DFT results

ZrGe (Fm-3m) | PBE | volume per atom: 20.7 Å³ per atom
SnTi2PbO6 (P4/mmm, No. 123), P = 3 GPa | PBEsol | volume per atom: 11.8 Å³ per atom
Mo2WNb (P2/m, No. 10), (001) in-plane biaxial strain of +2% | LDA | volume per atom: 16.0 Å³ per atom
wurtzite SiGe (P63mc), +1.2% uniaxial strain along [11-20] | LDA | volume per atom: 20.7 Å³ per atom
PbF2 (Fm-3m), -3% biaxial strain in the (111) plane | LAK | volume per atom: 17.3 Å³ per atom; vs observed: unstrained PbF2 (Fm-3m): volume = 18.02 Å³/atom (diffraction)
rutile TiO2, (001) in-plane biaxial strain of +1.5% | PBE | volume per atom: 10.9 Å³ per atom; vs observed: unstrained TiO2 (P42/mnm): volume = 10.38 Å³/atom (diffraction)
ZrSiGe2 (Amm2, No. 38) | LDA | volume per atom: 19.9 Å³ per atom
Sn2CGe (P-4m2, No. 115), P = 3 GPa | LDA | volume per atom: 20.0 Å³ per atom
TiZrBa2O6 (Amm2, No. 38) | PET-OMAD-S (machine-learned potential) | volume per atom: 13.8 Å³ per atom
AlInSc2O6 (R3, No. 146), (0001) in-plane biaxial strain of -2% | SevenNet-0 (machine-learned potential) | volume per atom: 11.1 Å³ per atom
KCoGe2O6 (C2/c) | PBE+U | volume per atom: 13.0 Å³ per atom
PbSnSeTe (P21/m, No. 11), (100) in-plane biaxial strain of -1.2% | PET-OMAD-S (machine-learned potential) | volume per atom: 29.3 Å³ per atom
HfSi3C4 (P3m1, No. 156) | MACE-MPA-0 (machine-learned potential) | volume per atom: 12.0 Å³ per atom
MnKP (P4/nmm, No. 129), P = 2 GPa | PET-OMat-S (machine-learned potential) (remark: not the ground state) | volume per atom: 22.9 Å³ per atom; vs observed: MnKP (P4/nmm) at ambient pressure: volume = 22.77 Å³/atom (diffraction)
MoKS2 (P-1, No. 2), uniaxially strained by -2% along [100] | SevenNet-l3i5 (machine-learned potential) | volume per atom: 19.7 Å³ per atom
Zr2HfLi (Pmm2, No. 25), P = 6 GPa | PBEsol | volume per atom: 19.4 Å³ per atom
CoPtSi2 (Pmc21), +0.75% biaxial strain in the (001) plane | PBEsol | volume per atom: 13.3 Å³ per atom
In4SbAs3 (P-43m, No. 215), (001) in-plane biaxial strain of +2% | MACE-MPA-0 (machine-learned potential) | volume per atom: 31.7 Å³ per atom
La2CH2 (I-4m2, No. 119) | PET-OMat-S (machine-learned potential) | volume per atom: 26.2 Å³ per atom
zinc-blende ZnTe, (111) in-plane biaxial strain of -1% | LDA | volume per atom: 26.3 Å³ per atom; vs observed: unstrained ZnTe (F-43m): volume = 28.22 Å³/atom (diffraction)
Ga5N4As (R3m) | LDA | volume per atom: 12.8 Å³ per atom
ZrHfN2 (P4/mmm, No. 123) | PBEsol | volume per atom: 11.6 Å³ per atom
Ta4Si3Ge (Pmmm), at 10 GPa | MACE-MPA-0 (machine-learned potential) | volume per atom: 15.2 Å³ per atom
Bi3Te2Se (P3m1, No. 156), uniaxially strained by -4.5% along [1-100] | LDA | volume per atom: 31.0 Å³ per atom